Computed values

Q: What does DFT-LDA give for cubic cesium lead trifluoride (space group Pm3̄m) (-1% uniaxial strain along [111])?
A: The strain-induced change in total energy is 0.311 meV per atom and the uniaxial tensile stress (negative in compression) is -0.277 GPa.

Q: What does r2SCAN meta-GGA give for a 2D sheet of titanium tribromide (-1.5% uniaxial strain along a shortest lattice vector)?
A: The electron affinity χ is 4.98 eV.

Q: What does DFT (PBEsol) give for a 2D sheet of Ti₂Sn₂SSe₇?
A: The nearest-neighbor distance averaged over all atoms is 2.532 angstrom, the thickness between the outermost atoms is 3.158 angstrom, the length of lattice vector a is 7.130 angstrom, the b lattice parameter is 12.98 angstrom and the average nearest-neighbor distance at the 6-coordinate Ti site is 2.553 angstrom.

Task: estimate the DFT (PBEsol) result for Al2AsSb (space group P3m1) (on the lattice of Ga2AsSb).
Answer: minimum optical phonon frequency ω_min at the Γ point (imaginary modes negative) 49.74 cm^-1

Q: What does r2SCAN+D3(BJ) give for InGaAl₂N₄ (space group P4̄2m) (+2.25% shear strain between [110] and [001])?
A: The minimum optical phonon frequency ω_min at the Γ point (imaginary modes negative) is 160.0 cm^-1, the ⟨ε∞⟩ is 5.181 and the n_avg (long-wavelength limit, mean over directions) is 2.276.

Task: estimate the rev-vdW-DF2 result for lead(II) chloride (space group P6₃mc) (remark: without LO-TO splitting).
Answer: highest optical phonon frequency at Γ 188 cm^-1

Task: estimate the r2SCAN meta-GGA result for zincblende zinc(II) oxide.
Answer: atomic volume 11.8 Å³/atom
In experiments on ZnO (P63mc), the volume is 11.90 Å³/atom (293 K, diffraction).

Task: estimate the GFN1-xTB (tight binding) result for zincblende gallium(III) arsenide (+1.5% uniaxial strain along [110]).
Answer: atomic volume 24.3 Å³/atom
Experimentally, unstrained GaAs (F-43m) has a volume of 22.59 Å³/atom (diffraction).

Q: What does DFT (PBE) give for YFe₃ (space group R3̄m) (-2.4% biaxial strain in the (0001) plane, other dimensions held)?
A: The calculated band-gap energy is 0.00 eV.

Task: estimate the rSCAN result for In₄GaBP₆ (space group Cm).
Answer: calculated band-gap energy 0.71 eV

Task: estimate the DFT (PBEsol) result for CsBa2AsCl2 (space group P-6m2) (remark: doubtful).
Answer: ⟨ε∞⟩ 4.785

Q: What does HSE06 hybrid DFT give for BST50 (space group Pmm2) (+2.4% uniaxial strain along [001], other dimensions held)?
A: The calculated band-gap energy is 3.59 eV.
Measurements on Ba0.5Sr0.5TiO3 (alloy, Pm-3m) find an optical gap of 3.96 eV (film).

Q: What does DFT (PBE) give for lanthanum titanium trioxide (space group I4/mcm)?
A: The atomic volume is 12.4 Å³/atom.
When LaTiO3 (Pm-3m) is measured, the volume is 12.05 Å³/atom (diffraction).

Task: estimate the DFT-LDA result for Ba4Y2ScInSe10 (space group Cm) (remark: doubtful: it includes the strain energy of another functional's geometry).
Answer: E_form -1.79 eV atom⁻¹

Task: estimate the DFT (PBEsol) result for MgCuZnO₃ (space group Cm) (at 8 GPa).
Answer: calculated band-gap energy 0.23 eV

Q: What does PET-MAD-S 1.6 (machine-learned potential) give for Li₄AgF₅ (space group R3̄m)?
A: The atomic volume is 9.2 Å³/atom.